monoclinic ReHfSr$_{2}$O$_{6}$ (space group P2$_{1}$/c); DFT-r2SCAN; magnetization M 0.00 μ_B/atom
Ho2HgO4 (space group C2/m); DFT-r2SCAN; mean atomic volume 14.6 Å³ per atom; vs measured: volume = 14.80 Å³/atom (diffraction)
NaPd2P (space group R-3m); DFT-r2SCAN; ΔH$_{f}$ -0.37 eV per atom
tetragonal MoMgO$_{4}$ (space group I4$_{1}$/amd); DFT-r2SCAN; mass density 4.08 g/cm^3; crystal binding energy relative to isolated atoms 5.52 eV per atom
tetragonal AgBSe$_{2}$ (space group I-42d); DFT-HSE06; computed band gap 2.62 eV
trigonal CoBaO$_{2}$ (space group P3$_{1}$21); DFT-PBE; computed lowest direct bandgap 0.35 eV
FeMoO(PO4) (space group P4122); r²SCAN+U; mean atomic volume 12.1 Å³ per atom
orthorhombic AlCuZr (space group Imma); DFT-r2SCAN; mean atomic volume 16.2 Å³ per atom
monoclinic Lu$_{2}$PbF$_{8}$ (space group Cm); DFT-HSE06; ΔH$_{f}$ -3.73 eV per atom
Be2MnO3 (space group Cc); DFT-r2SCAN; mean atomic volume 8.5 Å³ per atom
orthorhombic FeNiCl$_{4}$ (space group Imma); DFT-PBE; ΔH$_{f}$ -0.70 eV per atom
tetragonal PdCuK$_{2}$Cl$_{5}$ (space group P4/mmm); DFT-r2SCAN; mean atomic volume 24.7 Å³ per atom
cubic Co$_{3}$Fe$_{3}$Ge$_{2}$ (space group Pn-3m); DFT-r2SCAN; ΔH$_{f}$ -0.16 eV per atom
hexagonal ZnSrSi$_{2}$N$_{4}$ (space group P6$_{3}$22); DFT-HSE06; computed lowest direct bandgap 3.46 eV
ScZr2OsCu2 (space group P4/mmm); DFT-r2SCAN; mass density 8.72 g/cm^3; ΔE vs. competing phases 29 meV/atom; crystal binding energy relative to isolated atoms 5.54 eV per atom; DOS(E$_{F}$) 0.73 per eV per atom
Fe3O4 (space group I41/amd); r²SCAN+U; ΔH$_{f}$ -1.63 eV per atom; vs measured: Fe3O4 (magnetite, Fd-3m): formation enthalpy = -1117.1 kJ/mol (298 K)
hexagonal Be$_{3}$YbCa$_{2}$Si$_{3}$ (space group P-6m2); DFT-r2SCAN; mass density 3.62 g/cm^3; crystal binding energy relative to isolated atoms 3.95 eV per atom; DOS(E$_{F}$) 0.73 per eV per atom
orthorhombic PbO (space group Cmce); DFT-HSE06; computed lowest direct bandgap 3.21 eV; vs measured: PbO (P4/nmm): smallest direct gap = 2.84 eV (300 K, optical absorption)
tetragonal PdCu$_{2}$SrO$_{4}$ (space group P4$_{2}$/mmc); DFT-r2SCAN; mean atomic volume 11.7 Å³ per atom
orthorhombic ordered Hg$_{0.5}$Cd$_{0.5}$Te (space group Pbam); r²SCAN+rVV10; compression modulus 28 GPa
K4V2O7 (space group P-1); DFT-r2SCAN; mean atomic volume 17.4 Å³ per atom
tetragonal Pd$_{2}$CeAs$_{2}$ (space group I4/mmm); DFT-r2SCAN; mass density 8.67 g/cm^3; ΔE vs. competing phases 25 meV/atom; crystal binding energy relative to isolated atoms 4.52 eV per atom; DOS(E$_{F}$) 0.37 per eV per atom
MnCoH3 (space group Pm-3m); DFT-r2SCAN; magnetization M 0.00 μ_B/atom
tetragonal Lu$_{2}$Ba$_{3}$O$_{5}$Cl$_{2}$ (space group I4/mmm); DFT-HSE06; computed lowest direct bandgap 5.13 eV
Li4ThGeN4 (space group P21/m); DFT-r2SCAN; mean atomic volume 12.0 Å³ per atom
rhombohedral Ti$_{2}$Ca$_{2}$Ba$_{3}$O$_{9}$ (space group R-3m); DFT-r2SCAN; mass density 5.20 g/cm^3; ΔE vs. competing phases 67 meV/atom; crystal binding energy relative to isolated atoms 6.07 eV per atom
Hf2BTe (space group P63/mmc); r²SCAN+rVV10; computed band gap 0.00 eV
KAl(CO3)2 (space group R-3c); r²SCAN+rVV10; shear modulus μ 40 GPa; E-modulus 102 GPa
trigonal MnHg$_{2}$F$_{6}$ (space group P-31m); r²SCAN+U; mass density 7.16 g/cm^3; ΔE vs. competing phases 74 meV/atom
cubic ZrCs$_{2}$I$_{6}$; r²SCAN+rVV10; magnetization M 0.00 μ_B/atom
ordered Ba0.5Ca0.5Ga2O4 (space group Imm2, orthorhombic); DFT-r2SCAN; magnetization M 0.00 μ_B/atom
hexagonal Mn$_{3}$Li$_{3}$SiAs$_{2}$ (space group P-62m); DFT-r2SCAN; magnetization M 0.00 μ_B/atom